Calculated properties

DFT (PBEsol) predicts that Ir2PtCoGe2Si6 (Pm) ((001) in-plane biaxial strain of -1%) has a calculated Eg of 0.00 eV.

DFT (r2SCAN) gives Pb2ZnS2Se (C2) (in the ZnHg2S2Se lattice) (remark: doubtful: it relaxed to a cell whose proportions differ from the given one's by over 8%) a calculated Eg of 0.27 eV.

r2SCANh gives Zn2SrK2Se3S (P1) (ordering with P1 symmetry, 44% of pairs unlike) a calculated Eg of 2.74 eV.

DFT (r2SCAN) predicts that CoCa8 (Fm-3m) (-1.5% uniaxial strain parallel to [110]) has a density of 1.839 g/cc, a mean nearest-neighbor separation of 2.962 Å, a shortest Ca–X distance (X in the first shell) of 2.696 Å, a maximum first-shell bond length around calcium of 3.944 Å and an average Poisson strain of 0.329 %.

DFT (PBEsol) predicts that CoFe7 (Pmmm) (in the Fe7Pt lattice) has a mean density of states in a window of roughly ±0.2 eV centred on EF of 0.757 states/eV per atom, a spin polarization around the Fermi energy of 19.02 %, a maximum local spin moment of 2.570 μ_B, an E_MCA (positive: easy axis, negative: easy plane) of -0.007 meV/atom, a Ku of -0.097 MJ/m³ and an orbital magnetic moment of the most magnetic element of 0.053 μ_B.

HISS gives LaPtPb2Si (I4mm) a lowest ω_opt(Γ) (< 0 if imaginary) of 51.73 1/cm.

DFT (r2SCAN) gives MoRu2TiN4 (P3m1) an average volume per atom of 10.1 Å3/atom.

SevenNet-l3i5 (machine-learned potential) predicts that Sc4P2SbAsO16 (Immm) (+2.4% uniaxial strain parallel to [010]) has an average volume per atom of 10.9 Å3/atom.

DFT (LDA) gives Ga2STe2 (Imm2) (+0.75% biaxial strain in the (100) plane) an electron band mass of 0.15 mₑ.

DFT (PBEsol) gives Ga7N2P5 (I-4m2) (+1.5% uniaxial strain along [001]) an average volume per atom of 17.4 Å3/atom.

hybrid DFT (HSE06) predicts that Cs2BaSrTe2F2 (P4mm) (at 4.5 GPa) has a calculated Eg of 1.84 eV.

M06-2X gives Mn2Mg2S3Se (Cm) (+3% uniaxial strain parallel to [001]) a maximum local spin moment of 4.556 μ_B.

DFT (PBEsol) gives CuAgAl2S2Te2 (P1) (P1 order with 58% unlike pairs) a ΔHf of -0.49 eV atom⁻¹.

WC predicts that Ca3SeO6 (R-3) has an electron band mass of 0.66 mₑ.

DFT (PBEsol) gives BiSr2I (P4/mmm) (in the Ca2BiI lattice) a mean nearest-neighbor separation of 3.145 Å and an average of the 6 shortest interatomic distances from the Sr site of 3.204 Å.

DFT (r2SCAN) predicts that VGe2 (Fddd) has a unit-cell parameter a of 4.788 Å, a unit-cell edge length b of 8.482 Å, a lattice parameter c of 8.576 Å, a density of 7.484 g/cc, a mean nearest-neighbor separation of 2.549 Å and a shortest V nearest-neighbor distance of 2.561 Å.

DFT (r2SCAN) gives AlGa5N2As4 (P3m1) a ΔHf of -0.25 eV atom⁻¹.

Experiment gives ZrO2 (Fm-3m) a volume of 10.99 Å³/atom (diffraction). MACE-MPA-0 (machine-learned potential) predicts that cubic ZrO2 has an average volume per atom of 11.4 Å3/atom.

LMBJ predicts that ordered Mg0.875Zn0.125O (R-3m) has a calculated minimum direct energy gap of 5.615 eV.

OFR2 gives WAl3Sc3O12 (R3) (remark: doubtful) an electron band mass of 5.29 mₑ.

r2SCANh gives AlIn5P5As (P3m1) a calculated Eg of 1.40 eV.

PBEsol+D3 predicts that CdIn4P4S (R3m) (+1% biaxial strain in the (0001) plane) has an electron band mass of 0.05 mₑ.

r2SCAN+rVV10 gives SnTl2F2Cl4 (C2/m) a shortest Tl–X distance (X in the first shell) of 2.917 Å and a maximum first-shell bond length around thallium of 2.917 Å.

rVV10 gives Pt2Mo2Se5Te3 (P3m1) a compression modulus of 44 GPa.